DFT results

Task: estimate the PET-OMat-S (machine-learned potential) result for TaGeSi [I4mm].
Answer: volume per atom 16 Å^3/atom

Task: estimate the PBE result for iron monoantimonide (FeSb) [P63/mmc] (spins ferromagnetic).
Answer: magnetization M 0.7 μB/atom

Q: What does rigid-ion Morse (force field) give for GeSi2O6 [C2] (+1% uniaxial strain along [001])?
A: The volume per atom is 14 Å^3/atom.

Q: What does PBE give for cubic perovskite strontium titanate (+2% uniaxial strain along [001])?
A: The density is 4.920 g/cm³, the average nearest-neighbor distance ⟨dNN⟩ is 2.134 Å, the minimum first-shell coordination distance d_min of Ti is 1.962 Å, the longest Ti bond length in the first coordination shell is 2.011 Å and the ⟨ε⊥⟩ is -0.458 %.
Measurements on unstrained SrTiO3 (Pm-3m) find a density of 5.13 g/cm³ (specific gravity).

Q: What does LDA give for Ag5AuIn2 [C222] (+1.6% uniaxial strain along [010])?
A: The theoretical bandgap energy is 0.0 eV.

Task: estimate the PBE0 result for rutile germanium dioxide [P42/mnm] (started as Pnnm).
Answer: theoretical lowest direct bandgap 3.524 eV and energy difference ΔE vs. the rutile-type polymorph 0.000 meV/atom
Experiment gives it a band gap of 4.68 eV (rutile, 10 K, optical absorption).

Q: What does PBEsol give for Co3Ag [Imm2] (+4.5% shear strain between [001] and [010])?
A: The magnetization M is 1.2 μB/atom.

Q: What does PBE give for Ru2AsSi [Fm-3m]?
A: The heat of formation is -0.2 eV per atom.

Q: What does PBEsol give for iron (Fe) [Fm-3m] (remark: doubtful)?
A: The elastic modulus C44 is 266.1 GPa, the Voigt-Reuss-Hill Poisson ratio ν_VRH is 0.253, the polycrystalline longitudinal sound velocity is 7.799 km/s, the shear sound speed (polycrystalline) is 4.487 km/s and the elastic-constant Debye temperature TD is 692.0 K.
Experimentally, Fe (Im-3m) has a Poisson's ratio of 0.28 (welded), a longitudinal speed of sound of 6 km/s (polycrystal, Armco iron, commercial purity) and a transverse speed of sound of 3224 m/s (293 K, soft iron). Experimentally, Fe (phase not stated) has a Debye temperature of 453 K (calorimetric, average over temperature range).

Task: estimate the PBEsol result for TaNb3P4 [R-3m].
Answer: theoretical bandgap energy 0.0 eV

Q: What does PBE give for TaVS5 [I4mm]?
A: The volume per atom is 31 Å^3/atom.

Task: estimate the r2SCAN+rVV10 result for SrCaHf2O6 [P4/mmm].
Answer: theoretical lowest direct bandgap 4.386 eV